Simulation summary

We ran PBEsol on Ba3Pd4Au4 (I-42m) and found that its lattice parameter a is 8.126 Å and its lattice parameter c is 8.126 Å. When MgPbSnSe3(11-20) (P3m1) (8.3 Å thick layer) is calculated with HSE06, the E_vac − E_CBM is 3.23 eV. We ran HSE06 on Cd substituting for Au in beta-Ti3Au (1 out of 16) and found that its density of states within about 0.4 eV of the Fermi energy is 0.615 states/eV per atom. We ran mBEEF on LaNiGe(100) (P4/nmm) (6.3 Å thick layer) and found that its electron work function is 2.77 eV. We ran r²SCAN on Ge substituting for Si in ZrCo3Si2 (P6/mmm) (1 out of 12) and found that its density of states within about 0.4 eV of the Fermi energy is 0.567 states/eV per atom. We ran PET-OMat-S (machine-learned potential) on a neutral H interstitial in Ti5C3P2 (R-3m) (40-atom cell, from the pure elements) and found that its ΔE_f is 0.78 eV. We ran r2SCAN+rVV10 on Sr2Mn2SnO8(110) (C2/m) (5.2 Å thick layer) and found that its IP is 4.62 eV. We ran PBEsol on a neutral vacancy on the Cu sublattice in Sr2CuF6 (Cmce) (calculated in a cell of 36 atoms) (remark: doubtful: the moment doesn't fit the electron count, so bands are partly filled on this k-mesh) and found that its total spin moment per cell is 3.735 Bohr magnetons and its maximum atom-resolved spin moment is 1.027 Bohr magnetons. When PbSn5Se5S (Cm) is calculated with PET-MAD-S 1.6 (machine-learned potential), the mean atomic volume is 27.9 Å³/atom. When MnCo2Ga8(110) (Cmmm) (12.8 Å thick layer) is calculated with PET-OMat-S (machine-learned potential), the surface formation energy is 1.01 J m-2. When Nb6Mo5Ru(001) (Immm) (20.3 Å thick layer) is calculated with PBEsol, the density of states within about 0.2 eV of the Fermi energy is 0.718 states/eV per atom. We ran HISS on YZnAsO(11-20) (R-3m) (5.9 Å thick layer) and found that its calculated direct gap E_g,dir is 2.047 eV. Measurements on bulk YZnAsO (P4/nmm) find a band gap of 1.9 eV (optical). We ran BEEF-vdW on Zn substituting for Al in Ta5Al3C (P-31m) (1 out of 18) (remark: doubtful: it includes the strain energy of another functional's geometry) and found that its substitutional energy is 0.74 eV. When Mg2ZnNiO4 (Pm) is calculated with PBEsol, the magnetic moment per atom is 0.25 Bohr magnetons per atom. When Pd4Au4Ag (I4/mmm) is calculated with r2SCAN+SOC (remark: doubtful: it includes the strain energy of another functional's geometry), the formation enthalpy is -0.11 eV atom⁻¹. When NbV4Mn5(101) (P4/mmm) (8.5 Å thick layer) is calculated with PBEsol, the calculated band gap is 0.00 eV.